Calculated properties

According to optB86b-vdW, CaLa2ZrO6 (R3, no. 146) has a calculated minimum vertical band gap of 4.466 eV.
According to r²SCAN0, Cd4Zn3S6Se (R3m, no. 160) has a calculated minimum vertical band gap of 2.702 eV.
At the DFT (PBEsol) level, NbMo2 (Cmcm) shows a mean atomic volume of 16.0 Å3/atom.
At the DFT (PBEsol) level, ordered Zn0.25Hg0.75Se (I-42m, no. 121) shows a bulk elastic modulus of 55 GPa.
According to hybrid DFT (HSE06), B2AsN (P-4m2) (+0.5% biaxial strain in the (001) plane) (remark: without LO-TO splitting) has a highest Γ-point phonon frequency of 884 cm^-1.
According to DFT (r2SCAN), MgCu2GeSe3Te (Cm, no. 8) has a mean atomic volume of 24.0 Å3/atom.
At the PBEsol+D3 level, BaSr2Bi2 (P-3m1) (remark: doubtful: it relaxed to a cell whose proportions differ from the given one's by over 8%) shows a hole effective mass (harmonic mean over directions) of 0.199 m0.
At the r²SCAN+D3(BJ) level, HfTi2S6 (P-31m) (-0.5% biaxial strain in the (0001) plane) shows a length of lattice vector a of 6.005 Å, a cell length c of 5.772 Å, a theoretical density of 4.299 g/cm³, an average nearest-neighbor distance ⟨dNN⟩ of 2.437 Å, a shortest bond length from S to its first coordination sphere of 2.428 Å and a largest S–ligand distance in the first coordination shell of 2.511 Å.
As measured, Cu2ZnSnS4 (I-4) has a formation enthalpy of -467.6 kJ/mol. At the PET-MAD-S 1.6+D3(BJ) (machine-learned potential) level, Cu2ZnSnS4 (Pmn21) shows a ΔHf of -0.63 eV per atom.
At the DFT (r2SCAN) level, K2NiF4-type Rb2MgF4 (I4/mmm, no. 139) (+3% uniaxial strain along [100], other dimensions held) shows a lowest optical phonon frequency at Γ (imaginary shown as negative) of 80.02 cm^-1.
At the DFT (r2SCAN) level, Zr3HfCN3 (I4mm, no. 107) shows an electronic density of states near the Fermi level (within about 0.2 eV) of 0.263 states/eV per atom.
According to r²SCAN+SOC, Ta3Ga4 (Immm, no. 71) has a mean atomic volume of 16.1 Å3/atom.
At the GFN1-xTB (tight binding) level, In3Al2P3As2 (Imm2) (-2% biaxial strain in the (001) plane) shows a strain energy per atom of 4.180 meV per atom and a half-trace of the in-plane stress tensor (compression negative) of -1.383 GPa.
According to SevenNet-0 (machine-learned potential), Zr2Mo2CN (P2/m, no. 10) has a bulk elastic modulus of 209 GPa.
At the DFT (r2SCAN) level, Cs2KCuF6 double perovskite (-2.4% biaxial strain in the (111) plane) shows a lowest optical phonon frequency at Γ (imaginary shown as negative) of 66.45 cm^-1.
At the DFT (LDA) level, CuAlSSe (Cc, no. 9) shows a CBM effective mass of 0.16 m0.
At the DFT (PBEsol) level, YSF (Pnma) (-3% biaxial strain in the (001) plane, other dimensions held) (remark: without LO-TO splitting) shows a highest Γ-point phonon frequency of 460 cm^-1.
According to PET-MAD-S 1.6 (machine-learned potential), Sn2Ge2SSe2Te (Pmm2, no. 25) has a mean atomic volume of 26.4 Å3/atom.
According to rMS-RPBEl, NiAu (P4/nmm) has an electronic density of states near the Fermi level (within about 0.2 eV) of 0.696 states/eV per atom, a mean carrier speed at the Fermi energy of 3.514 10⁵ m/s, a spin polarisation near the Fermi level of -58.61 % and a maximum local spin moment of 0.701 μB.
At the DFT (r2SCAN) level, Ni2AlGe (P4/mmm, no. 123) shows an electronic density of states near the Fermi level (within about 0.4 eV) of 0.325 states/eV per atom and an ω_max(Γ) of the simulation cell of 325.5 cm^-1.
According to hybrid DFT (HSE06), MgHgZn2Se4 (I-42m) has a calculated band gap of 1.93 eV.
At the DFT (LDA) level, ZrTaHf2 (Fm-3m, no. 225) shows an electronic density of states near the Fermi level (within about 0.2 eV) of 1.713 states/eV per atom and a mean carrier speed at the Fermi energy of 3.974 10⁵ m/s.
At the PET-MAD-S 1.6 (machine-learned potential) level, Cu2GeS2Se (Imm2, no. 44) shows a bulk elastic modulus of 71 GPa.
Experiment gives Mg2SiO4 (forsterite, Pnma) a thermal conductivity of 5.06 W/(m K), a thermal conductivity of 4.8 W/(m K) (298 K, average of literature measurements, mostly 20-35 C) and a thermal conductivity of 3 W/(m K) (ceramic, 298 K). At the PET-OMat-S (machine-learned potential) level, magnesium orthosilicate (I-42d, no. 122) shows a κl,avg (300 K) of 11.63 W/m·K, a lattice thermal conductivity perpendicular to the c axis at 300 K of 11.04 W/m·K, a c-axis phonon thermal conductivity κph at T = 300 K of 12.79 W/m·K and a κl,avg (300 K, no isotope scattering) of 11.77 W/m·K.